DFT results

Compound; Space group; System; lab value; Theory; Remark; Result
COS; R3m; -; -; rVV10; -; "single-crystal elastic constant C33 38.35 GPa; single-crystal elastic constant C44 2.62 GPa; polycrystalline Poisson's ratio ν (Hill average) 0.286"
ZrNi2Si2; I4/mmm; -; -; DFT-PBEsol; -; "single-crystal elastic constant C33 293.3 GPa; single-crystal elastic constant C44 103.5 GPa; polycrystalline Poisson's ratio ν (Hill average) 0.296; longitudinal sound velocity v_l (polycrystalline) 6.790 km/s; polycrystalline transverse sound velocity 3.657 km/s; elastic Debye temperature θ_D 511.5 K"
AuNi₂CrN; P4/mmm; -; -; DFT-PBEsol; not the ground state; "single-crystal elastic constant C33 437.4 GPa; single-crystal elastic constant C44 83.55 GPa; maximum local spin moment 2.164 Bohr magnetons; polycrystalline Poisson's ratio ν (Hill average) 0.322; longitudinal sound velocity v_l (polycrystalline) 5.486 km/s; polycrystalline transverse sound velocity 2.808 km/s"
CuCsO; I4/mmm; -; -; CAM-B3LYP; -; "single-crystal elastic constant C33 44.18 GPa; single-crystal elastic constant C44 5.32 GPa; polycrystalline Poisson's ratio ν (Hill average) 0.347; longitudinal sound velocity v_l (polycrystalline) 2.846 km/s; polycrystalline transverse sound velocity 1.377 km/s; elastic Debye temperature θ_D 156.7 K"
ScCl₃; P6₃/m; -; -; DFT-PBEsol; -; "single-crystal elastic constant C33 118.5 GPa; single-crystal elastic constant C44 6.65 GPa; polycrystalline Poisson's ratio ν (Hill average) 0.220"
Y5Cu4Al; P4/mmm; on the lattice of Sc5Cu4Al; -; DFT-r2SCAN; -; "single-crystal elastic constant C33 194.1 GPa; single-crystal elastic constant C44 72.11 GPa; polycrystalline Poisson's ratio ν (Hill average) 0.342; longitudinal sound velocity v_l (polycrystalline) 5.637 km/s; polycrystalline transverse sound velocity 2.761 km/s; elastic Debye temperature θ_D 355.9 K"
BaRhPb3; I4mm; -; -; DFT-HSE06; -; "single-crystal elastic constant C33 87.08 GPa; single-crystal elastic constant C44 18.33 GPa; polycrystalline Poisson's ratio ν (Hill average) 0.316; longitudinal sound velocity v_l (polycrystalline) 2.987 km/s; polycrystalline transverse sound velocity 1.550 km/s; elastic Debye temperature θ_D 168.2 K"
Pt₂TiSe₃Te₃; P3m1; lattice fixed to that of HfPt₂Se₃Te₃; -; r2SCAN+D3(BJ); -; "single-crystal elastic constant C33 21.13 GPa; single-crystal elastic constant C44 17.54 GPa; polycrystalline Poisson's ratio ν (Hill average) 0.211"
AuCuK₂C₄; P4/mmm; lattice fixed to that of Rb₂CuAuC₄; -; DFT-r2SCAN; -; "single-crystal elastic constant C33 346.7 GPa; single-crystal elastic constant C44 0.98 GPa; polycrystalline Poisson's ratio ν (Hill average) 0.274"
ordered W₀.₆Mo₀.₄Ru; P4/mmm; -; -; DFT-PBEsol; -; "single-crystal elastic constant C33 452.9 GPa; single-crystal elastic constant C44 167.0 GPa; polycrystalline Poisson's ratio ν (Hill average) 0.314; longitudinal sound velocity v_l (polycrystalline) 5.898 km/s; polycrystalline transverse sound velocity 3.069 km/s; elastic Debye temperature θ_D 419.7 K"
InPd6Te; P4/mmm; -; -; DFT-PBEsol; -; "single-crystal elastic constant C33 215.5 GPa; single-crystal elastic constant C44 62.96 GPa; polycrystalline Poisson's ratio ν (Hill average) 0.363; longitudinal sound velocity v_l (polycrystalline) 4.534 km/s; polycrystalline transverse sound velocity 2.103 km/s; elastic Debye temperature θ_D 280.5 K"
TiSn2S6; R-3; -; -; rVV10; -; "single-crystal elastic constant C33 32.56 GPa; single-crystal elastic constant C44 9.47 GPa; polycrystalline Poisson's ratio ν (Hill average) 0.285"
PdCs₂TeO₆; P-3m1; -; -; DFT-PBEsol; -; "single-crystal elastic constant C33 232.1 GPa; single-crystal elastic constant C44 2.78 GPa; polycrystalline Poisson's ratio ν (Hill average) 0.329"
MgRb₂H₄; I4/mmm; lattice fixed to that of Cs₂MgH₄; -; AM05; -; "single-crystal elastic constant C33 7.01 GPa; single-crystal elastic constant C44 10.77 GPa; polycrystalline Poisson's ratio ν (Hill average) 0.052; longitudinal sound velocity v_l (polycrystalline) 3.071 km/s; polycrystalline transverse sound velocity 2.110 km/s; elastic Debye temperature θ_D 253.1 K"
BaSr3Pd; I4mm; -; -; DFT-HSE06; -; "single-crystal elastic constant C33 20.65 GPa; single-crystal elastic constant C44 9.09 GPa; polycrystalline Poisson's ratio ν (Hill average) 0.223; longitudinal sound velocity v_l (polycrystalline) 2.797 km/s; polycrystalline transverse sound velocity 1.671 km/s; elastic Debye temperature θ_D 150.8 K"
ZnNaP; P-6m2; -; -; DFT-HSE06; -; "single-crystal elastic constant C33 52.85 GPa; single-crystal elastic constant C44 5.54 GPa; polycrystalline Poisson's ratio ν (Hill average) 0.295"
InAlAgLiS₄; I-4; -; -; DFT-PBEsol; -; "single-crystal elastic constant C33 69.29 GPa; single-crystal elastic constant C44 26.23 GPa; polycrystalline Poisson's ratio ν (Hill average) 0.341; longitudinal sound velocity v_l (polycrystalline) 4.601 km/s; polycrystalline transverse sound velocity 2.260 km/s; elastic Debye temperature θ_D 271.7 K"
CsCaBi; P4/nmm; at 3 GPa; -; DFT-HSE06; -; "single-crystal elastic constant C33 44.39 GPa; single-crystal elastic constant C44 4.11 GPa; polycrystalline Poisson's ratio ν (Hill average) 0.357; longitudinal sound velocity v_l (polycrystalline) 2.783 km/s; polycrystalline transverse sound velocity 1.311 km/s; elastic Debye temperature θ_D 128.4 K"
Sc₂O₃; P6₃/mmc; lattice fixed to that of Ga₂O₃; "Sc2O3 (Ia-3): longitudinal speed of sound 8.8 km/s (at room temperature, by ultrasonic pulse-echo, on a polycrystal), transverse speed of sound 4.8 km/s (at room temperature, by ultrasonic pulse-echo, on a polycrystal); unstrained Sc2O3 (Ia-3): Poisson's ratio 0.288 (polycrystal, 99.8% dense, ultrasonic pulse-echo)"; DFT-HSE06; -; "single-crystal elastic constant C33 466.9 GPa; single-crystal elastic constant C44 71.76 GPa; polycrystalline Poisson's ratio ν (Hill average) 0.404; longitudinal sound velocity v_l (polycrystalline) 9.968 km/s; polycrystalline transverse sound velocity 3.997 km/s; elastic Debye temperature θ_D 621.8 K"
Ag₃Rb₂FrSb₂; R-3m; -; -; BEEF-vdW; -; "single-crystal elastic constant C33 27.30 GPa; single-crystal elastic constant C44 10.19 GPa; polycrystalline Poisson's ratio ν (Hill average) 0.280; longitudinal sound velocity v_l (polycrystalline) 2.211 km/s; polycrystalline transverse sound velocity 1.222 km/s; elastic Debye temperature θ_D 120.7 K"
Al₅GaInSb₇; R3m; -; -; DFT-HSE06; -; "single-crystal elastic constant C33 107.8 GPa; single-crystal elastic constant C44 27.94 GPa; polycrystalline Poisson's ratio ν (Hill average) 0.255; Vickers hardness (empirical model) 4.766 GPa; longitudinal sound velocity v_l (polycrystalline) 4.556 km/s; polycrystalline transverse sound velocity 2.613 km/s"
NaLuTe2; P63/mmc; -; -; CAM-B3LYP+SOC; -; "single-crystal elastic constant C33 59.31 GPa; single-crystal elastic constant C44 2.47 GPa; polycrystalline Poisson's ratio ν (Hill average) 0.348; longitudinal sound velocity v_l (polycrystalline) 2.817 km/s; polycrystalline transverse sound velocity 1.361 km/s; elastic Debye temperature θ_D 143.7 K"
KLiZnTe2; I-4m2; -; -; WC; -; "single-crystal elastic constant C33 39.54 GPa; single-crystal elastic constant C44 6.74 GPa; polycrystalline Poisson's ratio ν (Hill average) 0.295; longitudinal sound velocity v_l (polycrystalline) 2.955 km/s; polycrystalline transverse sound velocity 1.594 km/s; elastic Debye temperature θ_D 175.3 K"
Al2CS; I-42d; -; -; DFT-r2SCAN; -; "single-crystal elastic constant C33 183.6 GPa; single-crystal elastic constant C44 104.9 GPa; polycrystalline Poisson's ratio ν (Hill average) 0.244; longitudinal sound velocity v_l (polycrystalline) 9.098 km/s; polycrystalline transverse sound velocity 5.296 km/s; elastic Debye temperature θ_D 706.6 K"
BiCdKBr₆; P312; -; -; DFT-r2SCAN; -; "single-crystal elastic constant C33 13.00 GPa; single-crystal elastic constant C44 5.98 GPa; polycrystalline Poisson's ratio ν (Hill average) 0.328; longitudinal sound velocity v_l (polycrystalline) 2.255 km/s; polycrystalline transverse sound velocity 1.141 km/s; elastic Debye temperature θ_D 114.9 K"
Ga₆NiEu; P4/mmm; -; -; DFT-r2SCAN; -; "single-crystal elastic constant C33 147.3 GPa; single-crystal elastic constant C44 39.11 GPa; maximum local spin moment 6.842 Bohr magnetons; polycrystalline Poisson's ratio ν (Hill average) 0.280; longitudinal sound velocity v_l (polycrystalline) 4.322 km/s; polycrystalline transverse sound velocity 2.389 km/s"
IrFe₂B₃; R32; -; -; DFT-PBEsol; -; "single-crystal elastic constant C33 687.7 GPa; single-crystal elastic constant C44 198.8 GPa; polycrystalline Poisson's ratio ν (Hill average) 0.292; longitudinal sound velocity v_l (polycrystalline) 7.045 km/s; polycrystalline transverse sound velocity 3.819 km/s; elastic Debye temperature θ_D 613.5 K"
RbAgSiBr6; P312; -; -; DFT-PBEsol; -; "single-crystal elastic constant C33 13.41 GPa; single-crystal elastic constant C44 5.35 GPa"
Al₂HgO₄; P-42m; -; -; DFT-PBEsol; -; "single-crystal elastic constant C33 163.0 GPa; single-crystal elastic constant C44 27.35 GPa; polycrystalline Poisson's ratio ν (Hill average) 0.353"
Sc4GaC2Pb; P-6m2; -; -; DFT-HSE06; -; "single-crystal elastic constant C33 210.7 GPa; single-crystal elastic constant C44 56.62 GPa; polycrystalline Poisson's ratio ν (Hill average) 0.214; longitudinal sound velocity v_l (polycrystalline) 5.792 km/s; polycrystalline transverse sound velocity 3.492 km/s; elastic Debye temperature θ_D 438.8 K"
CuPdTi₄; P4/mmm; -; -; DFT-PBEsol; -; "single-crystal elastic constant C33 177.0 GPa; single-crystal elastic constant C44 90.28 GPa; polycrystalline Poisson's ratio ν (Hill average) 0.326; longitudinal sound velocity v_l (polycrystalline) 5.841 km/s; polycrystalline transverse sound velocity 2.970 km/s; elastic Debye temperature θ_D 399.7 K"
Hf4Fe3Rh; P4/mmm; -; -; DFT-PBEsol; -; "single-crystal elastic constant C33 280.8 GPa; single-crystal elastic constant C44 63.58 GPa; maximum local spin moment 0.552 Bohr magnetons; polycrystalline Poisson's ratio ν (Hill average) 0.337; longitudinal sound velocity v_l (polycrystalline) 4.560 km/s; polycrystalline transverse sound velocity 2.263 km/s"